First-principles data

Compound & Symmetry & System & Functional & Bulk modulus [GPa] & measured \\
\hline
ordered In$_{0.5}$Ga$_{0.375}$Al$_{0.125}$N & Pm & - & GFN1-xTB (tight binding) & 87 & - \\
GeC & Fm$\bar{3}$m & on the lattice of SiC & DFT (PBE) & 427 & - \\
MgZn$_{6}$O$_{7}$ & Imm2 & - & MACE-MPA-0 (machine-learned potential) & 128 & - \\
quartz-type GeO$_{2}$ & - & - & DFT (PBE) & 38 & bulk modulus 39.1 GPa (quartz structure, isothermal, neutron diffraction compression) \\
NaLi2F3 & I4/mmm & - & SevenNet-l3i5 (machine-learned potential) & 54 & - \\
ordered In$_{0.5}$Al$_{0.5}$As$_{0.5}$Sb$_{0.5}$ & P3m1 & on the lattice of InAlPSb & PBE+D3(BJ) & 68 & - \\
cubic BaSnO$_{3}$ & Pm$\bar{3}$m & - & DFT (PBE) & 133 & bulk modulus 146 GPa (cubic, ceramic) \\
YCd$_{4}$SbO$_{4}$ & P4/mmm & on the lattice of YCd4AsO4 & DFT (PBE) & 99 & - \\
Pb$_{2}$GeSe$_{3}$ & P$\bar{3}$m1 & - & PET-OMAD-S (machine-learned potential) & 52 & - \\
ordered In$_{0.5}$Ga$_{0.5}$N & P3m1 & - & DFT (PBEsol) & 154 & - \\
Na3AsS4 & I-43m & - & DFT-LDA & 31 & - \\
YScN$_{2}$ & C2/m & - & PET-OMAD-S (machine-learned potential) & 171 & - \\
Ag$_{3}$SbO$_{3}$ & R3c & - & MACE-MPA-0 (machine-learned potential) & 55 & - \\
YAlO$_{3}$ & R32 & - & MACE-MPA-0+D3(BJ) (machine-learned potential) & 181 & YAlO3 (Pnma): bulk modulus 192 GPa (isothermal equation of state from diffraction to 8.8 GPa) \\
ordered AlP$_{0.5}$As$_{0.5}$ & R3m & - & GFN1-xTB (tight binding) & 69 & - \\
Ba$_{2}$ZrPbO$_{6}$ & P4/mmm & - & MACE-MPA-0 (machine-learned potential) & 119 & - \\